Calculated properties

C18H10N2O (P-1, triclinic)
functional: r2SCAN+rVV10
electron density of states mass: 8.0 m_e
effective density of conduction states at 300 K: 5.7e+20 per cm³
distance to the next conduction band: 0.12 eV
hole mass: 2.4 m_e
hole density of states mass: 2.9 m_e
effective density of valence states at 300 K: 1.3e+20 per cm³

C9H13Ga (P-1)
functional: r2SCAN+rVV10
electron effective mass: 3.10 electron masses

Rb2KAmCl6 (R-3m, rhombohedral)
functional: r2SCAN+rVV10 shifted to the HSE06 gap
refractive index at long wavelengths: 1.54
electronic permittivity: 2.37
refractive index at 589 nm: 1.56
birefringence at long wavelengths: 0.009
birefringence at 589 nm: 0.010
Abbe number: 49

orthorhombic LaRhO3
functional: r2SCAN meta-GGA
volume: 12.5 Å³ per atom
experimental value: volume = 12.43 Å³/atom (294 K, diffraction)

YTiNi2 (P4/mmm)
functional: r2SCAN meta-GGA
mean Bader charge (Y): 1.41 e
mean Bader charge (Ti): 1.36 e
mean Bader charge (Ni): -1.39 e

Y4Mg3Pd (P4/mmm, tetragonal)
functional: r2SCAN meta-GGA
theoretical band gap: 0.00 eV

C16H15NO3 (P-1, triclinic)
functional: r2SCAN+rVV10 shifted to the HSE06 gap
refractive index at 589 nm (at 43° from c): 1.64
refractive index at 589 nm (at 57° from c): 1.78
refractive index at 589 nm (at 34° from a): 2.18

Rb5Te2I2 (Cmce, orthorhombic)
functional: r2SCAN+rVV10
nearest neighbours (Te–Te): 3.45 Å
nearest neighbours (Rb–Te): 3.66 Å
nearest neighbours (Rb–I): 3.69 Å